Computed values

[HSE06] delafossite ScAgO2 (R-3m), (11-20) surface, 9.6 Å film: surface energy = 1.0 J/m²
[PBEsol] Ca2Zn3Ga4Al (P-4m2, tetragonal), Ge_Al, 1 out of 4: density of states within about 0.4 eV of the Fermi level = 0.295 states/eV per atom
[r2SCAN] BaCaLa (P4/nmm, tetragonal), (100) surface, film thickness 7.8 Å: density of states within about 0.2 eV of the Fermi level = 1.631 states/eV per atom
[r²SCAN+rVV10] Hf2S (dihafnium sulfide) (P63/mmc, hexagonal), Mg_Hf, 1 out of 16: density of states within about 0.4 eV of the Fermi level = 0.300 states/eV per atom
[PBEsol] Y3AsS2 (Immm, orthorhombic), V_S (q = 0), 30-atom supercell, elemental reference states: formation energy = 4.4 eV
[PBEsol] Ti5Ge3 (P63/mcm, hexagonal), Ir_Ge, 1 out of 12: density of states within about 0.4 eV of the Fermi level = 0.816 states/eV per atom
[PET-OMat-S (machine-learned potential)] Zr2Ru3NiSi3 (Amm2, orthorhombic): volume = 15 Å³ per atom
[r2SCAN] Nb3B4 (C2/m), In substituting for Nb (7-fold site), 1 in 15: substitution energy = 4.0 eV
[r2SCAN] NbNi3 (Pmmn, orthorhombic): lattice constant a = 4.215 Å, lattice constant b = 5.065 Å, lattice constant c = 4.511 Å, density = 9.276 g/cm³, mean distance to the nearest neighbour = 2.503 Å, shortest distance between two atoms = 2.492 Å; vs experiment: a = 4.26, b = 5.116, c = 4.565 Å (diffraction, on the paper's own axes)
[PBEsol] Ca3Au2Ga7 (C2/m, monoclinic), Ga_Au (q = 0), 36-atom host supercell: density of states within about 0.4 eV of the Fermi level = 0.340 states/eV per atom
[HSE06] MgAg2GeTe4 (I-42m, tetragonal), Mg_Ge (q = 0), 32-atom host supercell: calculated gap between filled and empty levels = 0.000 eV, net spin moment of the cell = 1.999 μB, largest spin moment on one atom = 0.145 μB
[PBEsol] NaTlS3 (Cm), neutral S-on-Tl antisite, 30-atom cell, from the pure elements: formation energy = 1.7 eV